Computed values

Formula  Space group  Case  Theory  Remark  Result  lab value
MgCu2 Laves phase  -  neutral copper vacancy (VCu), 24-atom cell  DFT-r2SCAN  -  N(E) within ~0.4 eV of EF 0.346 states/eV per atom  -
half-Heusler MgCuBi  F-43m, No. 216  -  DFT-PBEsol  -  V/N 21 Å^3/atom  -
SrFe2As2  I4/mmm  (101) surface, 7.5 Å film  DFT-PBE  -  work function 4.0 eV  -
Pb3S2Se  I4/mmm, No. 139  (110) face, 6.0 Å film  DFT-PBEsol  -  VBM depth below vacuum 4.4 eV  -
InGa2Al2As5  Cm, No. 8  (010) face, 6.2 Å film  DFT-r2SCAN  doubtful: it includes the strain energy of another functional's geometry  γ_surf 0.8 J m⁻²  -
TiCrC2  R-3m, No. 166  (11-20) face, 4.4 Å film  DFT-r2SCAN  doubtful: it includes the strain energy of another functional's geometry  γ_surf 3.1 J m⁻²  -
ordered Hf0.75Zr0.25N  P4/mmm, No. 123  -  DFT-r2SCAN  -  N(E) within ~0.4 eV of EF 0.304 states/eV per atom  -
ZnTe (zinc telluride)  -  -  DFT-PBEsol  -  lattice parameter a 6.057 Å  a = 6.089 Å
rock salt lead selenide  Fm-3m, No. 225  -  r2SCAN+rVV10  -  V/N 29 Å^3/atom  volume = 28.67 Å³/atom (298 K, diffraction)
Mg2Sc2AlGaO8  Pm, No. 6  -  DFT-PBEsol  -  electron effective mass m* 0.45 m₀  -
GaAl5N4As2  P3m1, No. 156  neutral arsenic vacancy (VAs) (site 1 of 2), 36-atom cell, from the pure elements  DFT-PBE  -  defect formation enthalpy ΔHf -0.5 eV  -
Mg2CdZnO4  P3m1, No. 156  (11-20) face, 6.6 Å film  DFT-PBEsol  -  calculated lowest direct bandgap 1.766 eV  -
CuO (cupric oxide)  P42/mmc, No. 131  (101) face, 7.7 Å film  PW91  -  work function 5.6 eV  CuO (C2/c): work function = 5.34 eV (photoemission)
V2MnFe  P4/mmm, No. 123  (110) face, 4.0 Å film  BLYP  doubtful  N(E) within ~0.2 eV of EF 0.964 states/eV per atom; spin polarization near the Fermi level -8.43 %; maximum site-projected spin moment 1.065 Bohr magnetons  -
SrCaSbI  P4/mmm, No. 123  -  r2SCAN+D3(BJ)  -  formation enthalpy -1.5 eV/atom  -
B2 ruthenium monosilicide  -  -  DFT-PBE  -  N(E) within ~0.2 eV of EF 0.118 states/eV per atom  -
η-AuSn4  Ccce, No. 68  -  DFT-PBE  -  V/N 26 Å^3/atom  AuSn4 (Aea2): volume = 24.84 Å³/atom (diffraction)
B4 magnesium sulfide  -  -  DFT-PBEsol  -  calculated electronic band gap 3.3 eV  -
Ge2Sb2S5  P-3m1  -  r2SCAN+rVV10  -  electron effective mass m* 0.24 m₀  -
SiC  P63/mmc  (10-10) surface, 7.4 Å film  DFT-PBEsol  -  γ_surf 3.3 J m⁻²  SiC (phase not stated): mean surface energy = 2.8 J/m² (ceramic)
Bi7Si  Pm-3m, No. 221  -  DFT-PBEsol  -  ω_max(Γ) of the simulation cell 89.94 1/cm  -
Ta2VC3  P-3m1  (10-10) surface, 10.8 Å film  vdW-DF-C09  -  N(E) within ~0.2 eV of EF 0.383 states/eV per atom  -
PbSiC2  P3m1  (11-20) surface, 3.4 Å film  DFT-PBE  -  average nearest-neighbor distance 1.918 Å; film thickness measured between the outermost atomic centers 2.403 Å; shortest interatomic distance 1.748 Å  -
NaYAgIn  P4mm  (110) surface, 5.1 Å film  DFT (LDA)  -  work function 2.8 eV  -